- TiAg$_{2}$Al$_{5}$ (space group I4/mmm): r²SCAN+rVV10 formation energy per atom -0.21 eV per atom
- Heusler MnCo$_{2}$Sn, under biaxial strain of +1% in the (111) plane: PBEsol unit cell dimension a 5.928 angstrom, mass density 9.294 g/cm3, average nearest-neighbour interatomic distance 2.536 angstrom, shortest Co–neighbor distance in the first coordination shell 2.532 angstrom, longest center-to-vertex distance in the Co coordination polyhedron 2.579 angstrom, strain along the (111) plane normal -0.593 %; vs experimental value: unstrained MnCo2Sn (Fm-3m): a = 5.987 Å (polycrystal, X-ray diffraction)
- C$_{2}$H$_{6}$Zn (space group P2$_{1}$/c): GLLB-SC (remark: doubtful) harmonic mean of the directional hole effective masses 2.301 m0
- Ti$_{4}$RuAlC$_{2}$ (space group P-6m2), keeping the Zr$_{4}$RuAlC$_{2}$ lattice: r2SCAN average nearest-neighbour interatomic distance 2.420 angstrom, mean distance between the titanium site and the 3 closest atoms 2.233 angstrom
- YAg$_{2}$Ga$_{2}$ (space group I4/mmm), keeping the YAg$_{2}$Si$_{2}$ lattice: PBEsol average DOS within approximately ±0.2 eV of the Fermi level 0.551 states/eV per atom
- KAlS2 (space group C2): SCAN calculated E$_{g}$ 3.86 eV
- WTa5Al2 (space group P-4m2): MACE-MPA-0 (machine-learned potential) formation energy per atom -0.19 eV per atom
- Cd$_{4}$SnSe$_{5}$ (space group I4/mmm): MACE-MPA-0 (machine-learned potential) Hill-averaged shear modulus G$_{H}$ 23.72 GPa, VRH Young's modulus 61.96 GPa, C11 84.07 GPa, C12 41.06 GPa, C13 35.32 GPa, C33 87.88 GPa
- LiAlW2O8 (space group P-3m1): PBEsol0 calculated minimum direct band gap 6.891 eV, median photon energy of the optical transitions 10.97 eV
- C14H4Se12 (space group P-1): r²SCAN+D3(BJ) mass density 3.601 g/cm3, average nearest-neighbour interatomic distance 1.494 angstrom, unit cell dimension a 6.444 angstrom, unit-cell edge length b 6.581 angstrom, unit-cell parameter c 12.88 angstrom, mean distance between the selenium site and the 2 closest atoms 1.901 angstrom
- W$_{2}$MoSe$_{6}$ (space group P-6m2), under biaxial strain of +0.75% in the (0001) plane: GFN1-xTB (tight binding) (remark: doubtful: it relaxed to a cell whose proportions differ from the given one's by over 8%) V/N 19.9 Å³/atom
- Rh4Sb4SeS3 (space group R3): SevenNet-0 (machine-learned potential) C44 31.41 GPa, Hill-averaged Poisson ratio 0.382, polycrystalline longitudinal sound velocity 4.435 km/s, speed of sound (shear waves, polycrystal) 1.941 km/s, Debye temperature Θ$_{D}$ from the average sound velocity 243.2 K
- MgVRh$_{2}$ (space group Fm-3m): LDA (VWN) total magnetic moment per atom 0.06 Bohr magnetons per atom
- monoclinic C12H8AuN5O3 (space group #5), +1.5% (001) biaxial strain, out-of-plane dimension fixed: r²SCAN+D4+SOC E$_{strained}$ − E$_{unstrained}$ 0.606 meV atom⁻¹, average in-plane stress (tensile positive) 0.546 GPa
- Sr$_{3}$Ge$_{2}$O$_{7}$ (space group I4/mmm): r2SCAN harmonic mean of the directional hole effective masses 1.446 m0
- RbGeO (space group I4/mmm): r2SCAN unit cell dimension a 4.065 angstrom, unit-cell parameter c 19.27 angstrom, mass density 3.631 g/cm3, average nearest-neighbour interatomic distance 2.141 angstrom, shortest Ge–neighbor distance in the first coordination shell 1.763 angstrom, longest center-to-vertex distance in the Ge coordination polyhedron 1.763 angstrom
- tantalum disulfide (space group Fmm2), relaxed from the Fmm2 structure: rVV10 V/N 20.3 Å³/atom; vs experimental value: TaS2 (P63/mmc): volume = 19.18 Å³/atom (diffraction)
- vanadium monoselenide (space group P6$_{3}$/mmc), (10-10)-plane biaxial strain: +2.4%, cell clamped out of plane: r2SCAN (remark: not the ground state; doubtful) E$_{strained}$ − E$_{unstrained}$ 12.38 meV atom⁻¹
- Ge$_{7}$C (space group P-43m): r2SCAN V/N 19.8 Å³/atom
- ZrAu$_{2}$Al (space group P6$_{3}$/mmc): HSEsol calculated E$_{g}$ 0.00 eV
- FeAsP (space group P2/m), keeping the RuAsP lattice: HSE06 calculated E$_{g}$ 1.12 eV
- C$_{2}$Cl$_{4}$N$_{3}$P (space group Cmcm), at a pressure of 2 GPa: rVV10 (remark: doubtful) electron effective mass 2.72 m0
- SnSSe (space group Pmc2$_{1}$): MS0 (remark: doubtful: it includes the strain energy of another functional's geometry) formation energy per atom -0.37 eV per atom
- Mg2Cd2ZnSe5 (space group Imm2): HSE06 calculated minimum direct band gap 2.384 eV, median photon energy of the optical transitions 6.524 eV
- TaNbAu8Ag2 (space group P4/mmm), -1.5% uniaxial strain along [001]: r2SCAN unit cell dimension a 2.936 angstrom, unit-cell parameter c 24.28 angstrom, mass density 16.38 g/cm3, average nearest-neighbour interatomic distance 2.875 angstrom, shortest Ta–neighbor distance in the first coordination shell 2.858 angstrom, longest center-to-vertex distance in the Ta coordination polyhedron 2.936 angstrom
- BaPt$_{3}$B (space group P4mm): PET-OMat-S (machine-learned potential) (remark: without LO-TO splitting) highest-frequency Γ mode without LO–TO splitting 471 cm-1
- zircon (ZrSiO$_{4}$): HSEsol calculated minimum direct band gap 6.730 eV
- zinc selenide (space group P6$_{3}$mc), [11-20] axis strained by -2.4%, remaining dimensions unchanged: HSE06 calculated minimum direct band gap 2.525 eV; vs experimental value: unstrained ZnSe (F-43m): band gap = 2.7 eV (bulk)
- Fe$_{2}$Hf$_{3}$Si$_{4}$ (space group C2/m): PBEsol+DMFT maximum long-time d-shell magnetic moment in the paramagnetic phase 0.256 μ_B, largest instantaneous d-shell magnetic moment 1.673 μ_B, mass enhancement m*/m 1.229
- IrAsTe (space group Pmn2$_{1}$): r2SCAN Hill-averaged shear modulus G$_{H}$ 88.26 GPa, VRH Young's modulus 220.1 GPa, Hill-averaged Poisson ratio 0.247, polycrystalline longitudinal sound velocity 4.983 km/s, speed of sound (shear waves, polycrystal) 2.890 km/s
- VGa$_{2}$O$_{4}$ (space group Imma): PBEsol+DMFT maximum long-time d-shell magnetic moment in the paramagnetic phase 2.908 μ_B, largest instantaneous d-shell magnetic moment 2.992 μ_B
- Ag$_{2}$ZnSnS$_{2}$Te$_{2}$ (space group Ama2): MACE-MPA-0 (machine-learned potential) speed of sound (shear waves, polycrystal) 1.208 km/s, Debye temperature Θ$_{D}$ from the average sound velocity 133.7 K